Calculated properties

According to DFT-HSE06, CuScSi in P63/mmc (+0.8% biaxial strain in the (0001) plane) (remark: without LO-TO splitting) has a highest zone-center phonon frequency of 339 cm⁻¹.

According to DFT-r2SCAN, Pb2TiNbO6 in P4/mmm (+2% biaxial strain in the (001) plane) (remark: without LO-TO splitting) has a highest zone-center phonon frequency of 654 cm⁻¹.

At the DFT-PBEsol level, ZnAu2CdBa in F222 (remark: doubtful: it relaxed to a cell whose proportions differ from the given one's by over 8%; without LO-TO splitting) shows a highest zone-center phonon frequency of 134 cm⁻¹.

At the MACE-MPA-0 (machine-learned potential) level, La2NCl in R-3m (remark: without LO-TO splitting) shows a highest zone-center phonon frequency of 279 cm⁻¹.

At the DFT-HSE06 level, Mn3PtB2 in Fmm2 (remark: without LO-TO splitting) shows a highest zone-center phonon frequency of 501 cm⁻¹.

At the DFT-r2SCAN level, LaTaO4 in Cmc21 (-3% biaxial strain in the (100) plane) (remark: without LO-TO splitting) shows a highest zone-center phonon frequency of 857 cm⁻¹. Experimentally, unstrained LaTaO4 (P21/c) has a highest zone-centre phonon of 832 cm⁻¹ (polycrystal, 97.5% dense, infrared reflectivity fit).

According to DFT-r2SCAN, Pb4CGe3 in P-4m2 (-1.5% biaxial strain in the (001) plane) (remark: without LO-TO splitting) has a highest zone-center phonon frequency of 395 cm⁻¹.

At the DFT-r2SCAN level, B2NP in Pmc21 (+2.4% biaxial strain in the (001) plane) (remark: without LO-TO splitting) shows a highest zone-center phonon frequency of 913 cm⁻¹.